MACE-MPA-0 (machine-learned potential) run on NaAgO (I4/mmm), started as I4/mmm finished: atomic volume = 18.3 Å³/atom [observed: volume = 17.43 Å³/atom (diffraction)]
DFT-LDA run on ordered Na0.5Li0.5BBr4 (Amm2, No. 38) (remark: doubtful: it includes the strain energy of another functional's geometry) finished: enthalpy of formation = -1.06 eV atom⁻¹